Computed values

formula  symmetry  system  functional  remark  result  experiment
Ta6V2Pd  Immm  +1.5% uniaxial strain along [010]  r²SCAN  -  lattice constant a 3.278 Å; lattice constant b 9.613 Å; lattice constant c 9.556 Å; density 14.27 g/cm³; mean distance to the nearest neighbour 2.755 Å; shortest distance from Ta to its first shell of neighbours 2.745 Å  -
Ba2Mn2Rh2As3P  C2  at 4.5 GPa  r²SCAN  -  lattice constant a 5.648 Å; lattice constant b 12.18 Å; lattice constant c 5.652 Å; density 7.229 g/cm³; mean distance to the nearest neighbour 2.501 Å  -
K2CuAuCl6  I4/mmm  -  HSE  -  lattice constant a 7.178 Å; lattice constant c 10.70 Å; density 3.322 g/cm³; mean distance to the nearest neighbour 2.530 Å; shortest distance from K to its first shell of neighbours 3.625 Å; longest distance from K to its first shell of neighbours 3.694 Å  -
ordered Ta$_{0.5}$Nb$_{0.5}$WCo$_4$  P3m1  -1.5% uniaxial strain parallel to [1-100]  r²SCAN  -  lattice constant a 4.626 Å; lattice constant c 7.662 Å; density 12.89 g/cm³; mean distance to the nearest neighbour 2.435 Å; shortest distance from Ta to its first shell of neighbours 2.700 Å; longest distance from Ta to its first shell of neighbours 2.892 Å  -
Ce$_2$ZrO$_6$  P-3m1  -  GGA-PBEsol  -  lattice constant a 3.758 Å; lattice constant c 9.085 Å; density 6.988 g/cm³; mean distance to the nearest neighbour 2.243 Å  -
ordered Ge$_{0.5}$Si$_{0.5}$O$_2$  Pmmm  -  GGA-PBEsol  -  lattice constant a 2.785 Å; lattice constant b 6.097 Å; lattice constant c 6.111 Å; density 5.272 g/cm³; mean distance to the nearest neighbour 1.817 Å  -
ordered Mg$_{0.25}$Cd$_{0.25}$Zn$_{0.5}$O  I-42m  -  GGA-PBEsol  -  lattice constant a 4.705 Å; lattice constant c 9.232 Å; density 5.387 g/cm³; mean distance to the nearest neighbour 1.996 Å  -
Ti$_3$VC$_2$P$_2$  P-3m1  -  r²SCAN  -  lattice constant a 3.155 Å; lattice constant c 22.57 Å; density 4.790 g/cm³; mean distance to the nearest neighbour 2.221 Å  -
Ba$_3$FeSn$_2$O$_9$  P-3m1  pressurized to 10 GPa  r²SCAN  -  lattice constant a 5.654 Å; lattice constant c 6.934 Å; density 7.346 g/cm³; mean distance to the nearest neighbour 2.136 Å; shortest distance from O to its first shell of neighbours 1.931 Å; longest distance from O to its first shell of neighbours 2.048 Å  -
chalcopyrite CuInS2  I-42d  -  GGA-PBEsol  -  lattice constant a 5.484 Å; lattice constant c 11.05 Å; density 4.845 g/cm³; mean distance to the nearest neighbour 2.334 Å; shortest distance from Cu to its first shell of neighbours 2.284 Å; longest distance from Cu to its first shell of neighbours 2.284 Å  a = 5.52 Å (298 K), density = 4.75 g/cm³ (chalcopyrite)
SrLa$_2$SnO$_6$  R3  R3 site ordering, fraction of unlike pairs = 71%  HSE  doubtful: a label or description may not fit the structure that was computed  lattice constant a 5.987 Å; lattice constant c 15.25 Å; density 6.107 g/cm³; mean distance to the nearest neighbour 2.180 Å  -
TaMoFe4  P-3m1  -  r²SCAN  -  lattice constant a 4.836 Å; lattice constant c 7.851 Å; density 10.45 g/cm³; mean distance to the nearest neighbour 2.517 Å  -
C$_7$H$_5$Br$_2$NO$_2$  P-1  -1.5% uniaxial strain parallel to [001]  r2SCAN+D3(BJ)  -  lattice constant a 4.358 Å; lattice constant b 8.676 Å; lattice constant c 11.52 Å; density 2.399 g/cm³; mean distance to the nearest neighbour 1.238 Å; shortest distance from Br to its first shell of neighbours 1.891 Å  C7H5Br2NO2 (P-1): a = 4.259, b = 8.674, c = 12.083 Å (single crystal, 293 K, single-crystal X-ray diffraction, on the paper's own axes)
Fe$_3$Mn$_2$Ni  C2/m  pressurized to 9 GPa  GGA-PBEsol  -  lattice constant a 11.67 Å; lattice constant b 2.419 Å; lattice constant c 4.200 Å; density 9.480 g/cm³; mean distance to the nearest neighbour 2.346 Å; mean distance from the Mn site to its 12 nearest neighbours 2.396 Å  -
InCuAl$_2$O$_4$  P-6m2  -2.25% uniaxial strain parallel to [11-20]  GGA-PBEsol  -  lattice constant a 2.877 Å; lattice constant c 12.10 Å; density 5.755 g/cm³; mean distance to the nearest neighbour 1.929 Å; shortest distance from Al to its first shell of neighbours 1.901 Å; longest distance from Al to its first shell of neighbours 1.937 Å  -
PtAu4Cu3  Pmmm  -  r²SCAN  -  lattice constant a 3.788 Å; lattice constant b 4.016 Å; lattice constant c 7.933 Å; density 16.14 g/cm³; mean distance to the nearest neighbour 2.720 Å  -
Ta$_2$Te$_3$  C2/m  (001) biaxial strain, ε = +1%  r2SCAN+D3(BJ)  -  lattice constant a 14.75 Å; lattice constant b 3.551 Å; lattice constant c 12.26 Å; density 9.239 g/cm³; mean distance to the nearest neighbour 2.801 Å; shortest distance from Te to its first shell of neighbours 2.772 Å  Ta2Te3 (C2/m): b = 3.5, c = 12.237 Å (powder, Guinier X-ray diffraction, on the paper's own axes)
ordered Mg$_{0.5}$Hg$_{0.25}$Zn$_{0.25}$S  Cm  (010) biaxial strain, ε = -3%  HSE  -  lattice constant a 12.82 Å; lattice constant b 4.116 Å; lattice constant c 6.759 Å; density 4.185 g/cm³; mean distance to the nearest neighbour 2.386 Å; shortest distance from Zn to its first shell of neighbours 2.317 Å  -
WC  P4/nmm  -  r²SCAN  -  lattice constant a 3.033 Å; lattice constant c 4.557 Å; density 15.51 g/cm³; mean distance to the nearest neighbour 2.167 Å; shortest distance from W to its first shell of neighbours 2.167 Å; longest distance from W to its first shell of neighbours 2.299 Å  WC (hexagonal, P-6m2): density = 15.72 g/cm³
ordered YNi$_4$Si$_{0.5}$Ge$_{0.5}$  Immm  (001) biaxial strain, ε = -1%  r²SCAN  -  lattice constant a 4.968 Å; lattice constant b 7.810 Å; lattice constant c 8.265 Å; density 7.746 g/cm³; mean distance to the nearest neighbour 2.436 Å; shortest distance from Ni to its first shell of neighbours 2.355 Å  -
ZrBr$_2$Cl  Amm2  -  HSE06+D3  -  lattice constant a 6.232 Å; lattice constant b 11.74 Å; lattice constant c 6.936 Å; density 3.748 g/cm³; mean distance to the nearest neighbour 2.609 Å  -
TiSiC$_2$  P6$_3$mc  -  r²SCAN  -  lattice constant a 3.228 Å; lattice constant c 10.37 Å; density 3.549 g/cm³; mean distance to the nearest neighbour 1.916 Å  -
CdZn3S2Te2  R3m  -  r²SCAN  -  lattice constant a 4.130 Å; lattice constant c 41.13 Å; density 5.147 g/cm³; mean distance to the nearest neighbour 2.465 Å  -
TiSi  Cmmm  -  r²SCAN  -  lattice constant a 3.655 Å; lattice constant b 4.133 Å; lattice constant c 3.805 Å; density 4.388 g/cm³; mean distance to the nearest neighbour 2.638 Å  TiSi (orthorhombic, Pnma): density = 4.24 g/cm³